* high-pressure hexagonal Li₂CO₃: DD-PBE0 calculated widest DOS gap near the Fermi level EF 8.160 eV, calculated ε(lowest unoccupied) − ε(highest occupied) 8.160 eV; vs experiment: Li2CO3 (C2/c): optical gap 7.5 eV (roughly, between 7.1 and 7.6 eV by the onset's assumed shape, at 295 K, by reflection electron energy loss spectroscopy)
* Mg₃MoN₄ (C2/m, no. 12), (100)-oriented surface, 9.0-Å-thick slab: DFT (r2SCAN) γ_surf 0.73 J/m^2
* Hf₄NiSn (P4/mcc, no. 124), Ge-for-Sn substitution (Ge_Sn), 1 in every 4 substituted: BEEF-vdW density of states within about 0.4 eV of the Fermi energy 1.053 states/eV per atom
* K₃Ag₃Os₃I₂Cl₁₆ (P1, no. 1), middle impurity pair: HSEsol calculated widest DOS gap near the Fermi level EF 1.443 eV, calculated ε(lowest unoccupied) − ε(highest occupied) 1.132 eV, total magnetization of the cell 6 μ_B, largest local magnetic moment (spin contribution) 1.333 μ_B
* Hf₂IrSi₂ (P4/mbm, no. 127), (100)-oriented surface, 12.4-Å-thick slab: r²SCAN+SOC density of states within about 0.2 eV of the Fermi energy 0.317 states/eV per atom
* 211 MAX phase Ta₂AlC: DFT (r2SCAN) density of states within about 0.4 eV of the Fermi energy 0.288 states/eV per atom
* CdAl₂SnO₆ (R3, no. 146), neutral Al-on-Sn antisite (Al_Sn), pure-element reservoirs, 40-atom supercell: DFT (r2SCAN) formation energy -1.27 eV
* Ni₈P (I4/mmm, no. 139): PET-OMat-S (machine-learned potential) wavenumber of the lowest-lying optical phonon at the Brillouin zone centre (negative if imaginary) 141.4 cm⁻¹
* Zr₂TaC₂N (P3m1, no. 156), (112̄0)-oriented surface, 4.8-Å-thick slab: MS-PBEl (remark: doubtful: it includes the strain energy of another functional's geometry) γ_surf 3.05 J/m^2
* Au₆In (P4/mmm, no. 123), Pb-for-In substitution (Pb_In), 1 in every 4 substituted: DFT (r2SCAN) lattice constant a 4.010 Å, unit-cell parameter c 8.581 Å, avg. dopant–NN distance (12 neighbors) 3.034 Å, atomic volume change ΔΩ/Ω0 1.792 %
* NbPtCu₄ (F4̄3m, no. 216): DFT (r2SCAN) lattice constant a 6.756 Å
* Zr₃AlC (Cmcm, no. 63), neutral Al-on-Zr antisite (Al_Zr) (14-fold site), pure-element reservoirs, 30-atom supercell: DFT (r2SCAN) formation energy 1.58 eV